Calculated properties

Compound	Space group	Case	measured	Theory	Remark	Result
TiV3O6	#146	+1% (0001) biaxial strain, out-of-plane dimension fixed	-	r²SCAN	doubtful: it includes the strain energy of another functional's geometry	strain energy -9.116 meV per atom
Sn2SSe	#123	in the Cd2SSe lattice	-	GGA-PBE	-	calculated band gap E_g 0.00 eV
GeHf5N8	#6	-	-	HSE06@PBE	-	calculated lowest direct bandgap 2.325 eV
WN	#225	-	-	PW91	doubtful	mean Fermi velocity ⟨v_F⟩ 7.948 10⁵ m/s
SnO2	I-42d	-	SnO2 (cassiterite (rutile), P42/mnm): size of the birefringence = 0.097 (at 589 nm); SnO2 (rutile, P42/mnm): electronic permittivity = 4, refractive index = 2 (approximate)	GGA-PBEsol	-	lowest zone-center optical phonon frequency (negative if imaginary) 109.5 cm^-1; mean high-frequency relative permittivity 3.028; directionally averaged long-wavelength refractive index 1.740; extraordinary minus ordinary refractive index 0.000
CdZnGe2O6	#146	-	-	SevenNet-l3i5 (machine-learned potential)	-	cell volume per atom 11.1 Å³/atom
Cs2SnI6	#225	-	-	LDA	doubtful	Voigt–Reuss–Hill shear modulus 5.44 GPa; Hill-averaged Young's modulus 14.96 GPa; single-crystal elastic constant C11 21.47 GPa; single-crystal elastic constant C12 18.90 GPa; single-crystal elastic constant C44 12.64 GPa; ν (Hill average) 0.374
Ti4CN3	#221	-	-	GFN1-xTB (tight binding)	-	polycrystalline longitudinal elastic wave velocity v_l 8.588 km/s; transverse acoustic velocity v_T in polycrystalline form 4.630 km/s; Debye temperature derived from elastic moduli 729.7 K
AlHf2TaO8	#82	-	-	r²SCAN	doubtful	reciprocal of the direction-averaged inverse hole effective mass 2.009 m_e
HfZrN	#65	(100) in-plane biaxial strain of -2.4%	-	GGA-PBE	-	density of states within about 0.2 eV of the Fermi energy 0.450 states/eV per atom; average in-plane stress (tensile positive) -10.77 GPa
BaCoSnTe4	#82	-	-	GGA-PBEsol	doubtful: it includes the strain energy of another functional's geometry	E_f -0.36 eV per atom
In	#229	-	In (I4/mmm): volume = 25.49 Å³/atom (diffraction)	GGA-PBE	-	cell volume per atom 27.3 Å³/atom
C	P43212	-	C (Fd-3m): volume = 5.67 Å³/atom (diffraction)	r²SCAN	-	cell volume per atom 5.6 Å³/atom
β-Na3PS4	-	uniaxial strain ∥ [111]: +3%	unstrained Na3PS4 (P-421c): highest zone-centre phonon = 570 cm⁻¹ (powder, 100 K, Raman)	GGA-PBEsol	without LO-TO splitting	highest-frequency Γ mode without LO–TO splitting 518 cm^-1
MnFePtNi9	#99	+1.2% shear, axes [110] and [001]	-	GGA-PBE	-	density of states within about 0.4 eV of the Fermi energy 1.133 states/eV per atom; spin polarisation near the Fermi level -41.41 %; maximum atom-resolved spin moment 3.371 μB; strain energy 0.649 meV per atom; shear stress component 1.497 GPa
AgO4I	I-42m	+1% biaxial strain in the (001) plane	unstrained AgO4I (I41/a): volume = 14.51 Å³/atom (diffraction)	MACE-MPA-0+D3(BJ) (machine-learned potential)	-	cell volume per atom 16.3 Å³/atom
GeBiSbTe4	-	atomically thin sheet	-	HSE	doubtful	conduction band minimum below the vacuum level 4.21 eV
wurtzite H4NF	-	(0001) in-plane biaxial strain of +0.5%	-	r²SCAN	-	average electron effective mass 0.63 m_e
W2SSe3	-	atomically thin sheet, uniaxial strain ε_yy = +3%, y in-plane and ⊥ shortest lattice vector	-	r²SCAN	doubtful	conduction band minimum below the vacuum level 3.81 eV
Tl3AsSe3	#160	pressurized to 3 GPa	-	r²SCAN	doubtful	longest Tl bond length in the first coordination shell 3.934 Å
SnSSe	-	atomically thin sheet, in the WSSe lattice	-	MACE-MPA-0 (machine-learned potential)	-	lowest zone-center optical phonon frequency (negative if imaginary) 21.11 cm^-1
SrSnO2	#99	-	-	LDA	doubtful	reciprocal of the direction-averaged inverse hole effective mass 0.667 m_e
CoSBr	#59	-	-	vdW-DF	-	E_f -0.60 eV per atom
CuGaSTe	#38	-	-	PET-MAD-S 1.6 (machine-learned potential)	-	bulk modulus K 61 GPa